Calculated properties

HSE06+D3 gives tetragonal copper iron diselenide (No. 111) (remark: D3 may have made this false) a formation energy per atom of -0.4 eV per atom.
PBE+D3 gives Co2TiSi (Fm-3m) a formation energy per atom of -0.8 eV per atom. In experiments on it, the formation enthalpy is -245.6 kJ/mol (powder, 298 K, high-temperature direct synthesis calorimetry).